DFT results

Within r2SCAN meta-GGA, Ag2ZnGeTe4 in I-4 is found to have an average volume per atom of 31 Å3/atom.
ordered CdTe0.25Se0.75 in Pmm2, orthorhombic was studied in r2SCAN+rVV10, where its average volume per atom equals 30 Å3/atom.
Within r2SCAN+U, pyr-FeF3 is found to have an average volume per atom of 17 Å3/atom. Experimentally, FeF3 (Fd-3m) has a volume of 17.20 Å³/atom (diffraction).
I2 Ru1 in P-3m1, trigonal was studied in r2SCAN+rVV10, where its average volume per atom equals 28 Å3/atom.